DFT results

Cd2Al2SiGeO8F2 (space group C2), -0.8% uniaxial strain along [010] by WC => calculated band gap 2.60 eV
Mo4Al2CN (space group P-31m) by v2-sregTM => density of states within about 0.4 eV of the Fermi level 0.740 states/eV per atom
TlSnAgS3 (space group Cmcm, #63), under biaxial strain of +0.8% in the (001) plane by DFT-HSE06 (remark: doubtful) => extinction coefficient at 589 nm 0.452
NiAg6 (space group I4/mmm) by DFT (LDA) (remark: doubtful: it includes the strain energy of another functional's geometry) => formation energy 0.13 eV/atom
SnAu2Mn (space group Fm-3m, #225), -0.75% uniaxial strain parallel to [111] by DFT-PBEsol => lattice constant a 6.591 Å, density 13.16 g/cm³, mean distance to the nearest neighbour 2.831 Å, shortest distance from Mn to its first shell of neighbours 2.828 Å, longest distance from Mn to its first shell of neighbours 2.863 Å, mean transverse strain 0.278 %
HgCdBe2Se4 (space group I-42m, #121) by mTASK => electron effective mass 0.21 m_e
TaCs2Br6 (space group Fm-3m, #225) by DFT (LDA) (remark: doubtful: it includes the strain energy of another functional's geometry) => formation energy -1.63 eV/atom
KErO2 (space group R-3m) by DFT-PBEsol => lattice constant c 18.38 Å [expt.: a = 3.43, c = 18.58 Å (diffraction)]
HgCd5Se3Te3 (space group P3m1, #156) by DFT-PBEsol => lattice constant a 4.456 Å, lattice constant c 21.87 Å, density 6.103 g/cm³, mean distance to the nearest neighbour 2.696 Å
TiPbLa2O6 (space group R3, #146) by DFT-r2SCAN => median energy of the optical transitions 6.723 eV
Pb2HgBa4 (space group R-3m, #166), at the lattice parameters of Sr4HgPb2 by DFT-r2SCAN => bulk modulus 40 GPa
NaUS4 (space group R-3m) by SevenNet-l3i5 (machine-learned potential) => volume 22.9 Å³/atom
Ag2MgSiTeSe3 (space group Cm, #8) by rSCAN (remark: doubtful: it includes the strain energy of another functional's geometry) => formation energy -0.52 eV/atom
KAlSiO4 (space group I-4), -1.5% biaxial strain in the (001) plane by mBEEF => hole mass (harmonic mean over directions) 2.606 m_e, median energy of the optical transitions 14.02 eV
In2PdNi (space group Pmm2, #25), under biaxial strain of -1% in the (001) plane by DFT-r2SCAN => volume 16.2 Å³/atom
Lu3O (space group P6322) by DFT-r2SCAN => formation energy -1.49 eV/atom
LiRu2Mn (space group R-3m, #166), pressure: 3 GPa by TASK => magnetic moment 0.00 μB/atom
aluminum nitride (space group Fmm2, #42) by DD-r²SCANH => calculated smallest direct gap 3.943 eV [expt.: AlN (F-43m): smallest direct gap = 5.93 eV (film, spectroscopic ellipsometry)]
3R-silver indium oxide by MACE-MPA-0 (machine-learned potential) => formation energy -1.18 eV/atom
Cr3Si-type V3Ge by BLYP => density of states within about 0.2 eV of the Fermi level 1.604 states/eV per atom
Co3Ta4 (space group P6/mmm, #191) by DFT-r2SCAN => volume 14.4 Å³/atom
WY6S12 (space group R-3, #148), (0001) biaxial strain, ε∥ = -2.4%, ε⊥ = 0 by TASK => hole mass (harmonic mean over directions) 0.682 m_e
CdK2Ge (space group Cmcm, #63) by DFT-HSE06 => lattice constant a 10.62 Å, lattice constant b 8.186 Å, lattice constant c 6.359 Å, density 3.164 g/cm³, mean distance to the nearest neighbour 3.118 Å, shortest distance from K to its first shell of neighbours 3.615 Å
NiNb3O8 (space group Cm, #8) by DFT (LDA) (remark: doubtful: it includes the strain energy of another functional's geometry) => formation energy -2.63 eV/atom
BaYSe2F (space group P4/mmm) by mBEEF => electron effective mass 0.38 m_e
V2PtCoSi4 (space group Pm, #6) by DFT-PBEsol => density of states within about 0.2 eV of the Fermi level 0.496 states/eV per atom, spin polarisation near the Fermi level 5.46 %, largest spin moment on one atom 0.266 μB
C22H4F8O2 (space group P-1, #2), pressure: 4 GPa by rVV10 => volume 9.1 Å³/atom [expt.: C22H4F8O2 (P-1) at ambient pressure: volume = 11.08 Å³/atom (296 K, diffraction)]
CoNi3 (space group P-6m2), +1.5% biaxial strain in the (0001) plane, other dimensions held by DFT (LDA) (remark: doubtful: the average over energy may be far from the value at the Fermi level itself, and can even change the other way) => density of states within about 0.2 eV of the Fermi level 1.409 states/eV per atom
NiAs-type VS (space group P63/mmc), at 2.5 GPa by AM05 => volume 12.5 Å³/atom [expt.: VS (P63/mmc) at ambient pressure: volume = 14.21 Å³/atom (diffraction)]
BeCuSe2 (space group I-42d, #122) by DFT-r2SCAN => density of states within about 0.2 eV of the Fermi level 0.678 states/eV per atom
Co4PtMn (space group Cmmm, #65) by AM05 (remark: doubtful: it includes the strain energy of another functional's geometry) => formation energy -0.01 eV/atom
dimanganese nitride (space group Pnnm, #58) by MS0 => magnetic moment 1.58 μB/atom